{"compound": "W6PtRh", "space_group": "P4/mmm, #123", "method": "r²SCAN", "average DOS within approximately ±0.2 eV of the Fermi level [states/eV per atom]": 0.842}
{"compound": "CuInO2", "space_group": "C2, #5", "method": "PBEsol", "mean distance between the indium site and the 4 closest atoms [Å]": 2.095}
{"compound": "delta-VPO5", "system": "ε_[001] = +2%, uniaxial", "method": "WC", "electron effective mass [m₀]": 2.66}
{"compound": "Rh4Pt", "space_group": "R-3m, #166", "method": "r²SCAN", "average DOS within approximately ±0.2 eV of the Fermi level [states/eV per atom]": 1.299}
{"compound": "KZn4As3", "space_group": "P4/mmm, #123", "method": "GW (G₀W₀@HSE06)", "calculated electronic band gap [eV]": 1.00}
{"compound": "C16H11BrO", "space_group": "P21/c, #14", "method": "rVV10", "orientationally averaged effective hole mass (harmonic average) [m₀]": 4.346}
{"compound": "Ce2Pt4ZnPb3", "space_group": "P-4m2, #115", "method": "HSE06", "net magnetization [μB per atom]": 0.22}
{"compound": "Cd2Hg3S5", "space_group": "R3m, #160", "system": "ε_[1-100] = +2.4%, uniaxial", "method": "HSE06", "average volume per atom [Å³ per atom]": 26.0}
{"compound": "GeSeTe", "system": "atomically thin sheet", "method": "WC", "average DOS within approximately ±0.2 eV of the Fermi level [states/eV per atom]": 0.508}
{"compound": "gamma-TeO2", "system": "+2% axial strain along [001] at fixed cross-section", "method": "r²SCAN", "electron effective mass [m₀]": 0.68}
{"compound": "RbKC2O2", "space_group": "Cmcm, #63", "system": "ε_[010] = +3%, uniaxial", "method": "PBEsol", "remark": "doubtful", "orientationally averaged effective hole mass (harmonic average) [m₀]": 2.670}
{"compound": "Sc4SbS2", "space_group": "Cmcm, #63", "system": "biaxially strained by -4.5% in the (001) plane, cell otherwise fixed", "method": "HSE06", "average DOS within approximately ±0.4 eV of the Fermi level [states/eV per atom]": 0.365, "total energy per atom referenced to zero strain [meV/atom]": 59.58, "avg. in-plane stress (+ = tension) [GPa]": -11.61}
{"compound": "Mg2ZrTaN4", "space_group": "Imma", "system": "Imma order with 62% unlike pairs", "method": "PET-OMat-S (machine-learned potential)", "average volume per atom [Å³ per atom]": 10.9}
{"compound": "FeCoNi2B4", "space_group": "Pm, #6", "system": "+3% axial strain along [100] at fixed cross-section", "method": "MACE-MPA-0 (machine-learned potential)", "total energy per atom referenced to zero strain [meV/atom]": 8.842, "stress along the uniaxial loading direction (positive for tension) [GPa]": 11.27}
{"compound": "Sn3O4", "space_group": "P21/c, #14", "method": "vdW-DF3-opt2", "calculated minimum direct band gap [eV]": 2.390}
{"compound": "Fe6CoSi7", "space_group": "P4/mmm, #123", "method": "HSE06", "net magnetization [μB per atom]": 0.07}
{"compound": "Co5WSi4", "space_group": "P4/mmm", "method": "TM", "net magnetization [μB per atom]": 0.39}
{"compound": "AlBPSb", "space_group": "Pm, #6", "system": "-1% (001) biaxial strain", "method": "r²SCAN", "total energy per atom referenced to zero strain [meV/atom]": 2.417, "avg. in-plane stress (+ = tension) [GPa]": -1.831}
{"compound": "Co2Ir2CuRu2", "space_group": "Pm", "method": "SevenNet-l3i5 (machine-learned potential)", "remark": "without LO-TO splitting", "highest optical phonon frequency at Γ [1/cm]": 330}
{"compound": "Sr2Pt4Ga3Al", "space_group": "P-4m2, #115", "method": "MGGAC", "average DOS within approximately ±0.2 eV of the Fermi level [states/eV per atom]": 0.489}
{"compound": "Ti2Ir4Ni2B", "space_group": "I4/mmm, #139", "method": "BEEF-vdW", "average volume per atom [Å³ per atom]": 13.3}
{"compound": "WMg6", "space_group": "Fm-3m, #225", "method": "r²SCAN", "average DOS within approximately ±0.2 eV of the Fermi level [states/eV per atom]": 1.138, "Hill shear modulus [GPa]": 28.69, "Hill Young's modulus EH [GPa]": 73.62, "stiffness matrix element C11 [GPa]": 78.30, "stiffness matrix element C12 [GPa]": 45.61, "stiffness matrix element C44 [GPa]": 41.81}
{"compound": "Tl2RuCl2Br4", "space_group": "C2/m, #12", "system": "-1.5% (010) biaxial strain", "method": "PBEsol+DMFT", "largest long-lived d-shell local moment in the paramagnetic state [μB]": 1.695, "largest instantaneous d-electron local moment [μB]": 2.103}
{"compound": "Cu5In2Sn", "space_group": "I4/mmm, #139", "system": "constrained to the Ag5In2Sn lattice", "method": "PBEsol", "remark": "doubtful", "average DOS within approximately ±0.2 eV of the Fermi level [states/eV per atom]": 0.367}
{"compound": "HfV3Mg2C2", "space_group": "P3m1, #156", "method": "MS1", "remark": "doubtful: the average over energy may be far from the value at the Fermi level itself, and can even change the other way", "average DOS within approximately ±0.2 eV of the Fermi level [states/eV per atom]": 0.691}
{"compound": "MnCo2In", "space_group": "Fm-3m, #225", "method": "HSE12", "average DOS within approximately ±0.2 eV of the Fermi level [states/eV per atom]": 0.224, "spin polarization near the Fermi level [%]": -2.23, "max. atomic spin moment ms [μB]": 4.299}
{"compound": "Au5YS4", "space_group": "P-1", "method": "r²SCAN", "electron effective mass [m₀]": 0.45}
{"compound": "Ga7AlAs2Sb6", "space_group": "Pm, #6", "method": "M05-2X", "calculated minimum direct band gap [eV]": 2.647}
{"compound": "WC-type NbN", "space_group": "P-6m2, #187", "system": "+0.75% shear deformation between [1-100] and [0001]", "method": "HSE12", "average DOS within approximately ±0.2 eV of the Fermi level [states/eV per atom]": 0.021}
{"compound": "PbHgS2", "space_group": "C2/m, #12", "method": "r2SCAN-L", "remark": "doubtful: it includes the strain energy of another functional's geometry", "formation energy per atom [eV atom⁻¹]": -0.37}
{"compound": "W5Mn3", "space_group": "I4/mmm", "system": "on the lattice of Fe5Mn3", "method": "PBEsol", "calculated electronic band gap [eV]": 0.00}
{"compound": "GdZn5", "space_group": "P6/mmm", "method": "SevenNet-l3i5 (machine-learned potential)", "average volume per atom [Å³ per atom]": 17.5, "experimental value": "volume 17.63 Å³/atom (diffraction)"}